DFT results

Calculations on HgIn2Te4 in I-42m with optB88-vdW yield a C33 of 35.9 GPa, a C44 of 16.8 GPa and a C66 of 22.9 GPa. When it is measured, the C33 is 44.7 GPa (defect stannite, single crystal, 77 K or room temperature, ultrasonic pulse superposition), the C44 is 21.4 GPa (defect stannite, single crystal, 77 K, ultrasonic) and the C66 is 24.1 GPa (defect stannite, single crystal, 77 K or room temperature, ultrasonic pulse superposition). With r2SCAN0, we obtain for scheelite-type SrMoO4 in I41/a (on the r2SCAN structure) a computed energy gap of 6.3 eV. Calculations on intermetallic Hf5Sn3 in No. 193 with B3LYP yield a lattice parameter a of 8.490 angstrom and a length of lattice vector c of 5.766 angstrom. Experiment gives Hf5Sn3 (P63/mcm) a = 8.333, c = 5.694 Å (X-ray powder diffraction). Calculations on calcite-type BFeO3 in No. 167 with optB86b-vdW yield a lattice parameter a of 4.640 angstrom and a length of lattice vector c of 14.416 angstrom. Experiment gives it a = 4.626, c = 14.496 Å (calcite structure). Calculations on pyrite-type MnS2 with vdW-DF2 yield an E_form of -0.5 eV/atom. Experiment gives it a formation enthalpy of -225.71 kJ/mol (298 K). With LAK, we obtain for B4Be4Na2O11 in No. 1 an E_form of -2.7 eV/atom. With GGA-PBEsol, we obtain for Co2FeSi (cobalt iron silicide) in No. 225 a m_spin(Co) of 1.31 μ_B and a m_spin(Fe) of 2.68 μ_B. In the lab, it shows an ordered moment of 1.2 μB (L2_1 full Heusler, for Co, 300 K, XMCD at L2) and an ordered moment of 2.6 μB (L2_1 full Heusler, for Fe, 300 K, XMCD at L2). Calculations on beta-K3AlF6 in I4/m with revPBE+D3 yield a computed smallest direct band-gap energy E_g,dir of 6.76 eV. Calculations on intermetallic Fe2MnGa in No. 225 with vdW-DF2 yield a V/N of 12 Å3/atom. With r2SCAN+D4, we obtain for CaF2 in Fm-3m a long-wavelength transverse optical (TO) phonon frequency of 266 cm-1. In experiments on it, the zone-centre TO phonon is 266 cm⁻¹ (fluorite, F1u mode, infrared). With G₀W₀@r2SCAN, plus r2SCAN's shift by spin-orbit coupling, we obtain for LiSrAl3N4 (lithium strontium aluminum nitride) in No. 2 (at the r2SCAN geometry) a computed smallest direct band-gap energy E_g,dir of 5.11 eV. With AM05, we obtain for α-Si3Ta5 a V/N of 16 Å3/atom. Measurements on Si3Ta5 (I4/mcm) find a volume of 15.76 Å³/atom (diffraction). Calculations on sursassite (Al3H3Mn2O14Si3) with r2SCAN+U yield a bulk modulus K of 143 GPa. With revPBE, we obtain for CsCl-type AuY a lattice parameter a of 3.631 angstrom. Experiment gives it a = 3.559 Å (CsCl type, 298 K). With revPBE, we obtain for OSTh in No. 129 a lattice parameter a of 3.995 angstrom and a length of lattice vector c of 6.827 angstrom. Measurements on it find a = 3.963, c = 6.747 Å (tetragonal). Calculations on orthorhombic Br3CsPb (geometry optimized at the r²SCAN+rVV10 level) with an optimally tuned hybrid with spin-orbit coupling yield a computed energy gap of 2.4 eV.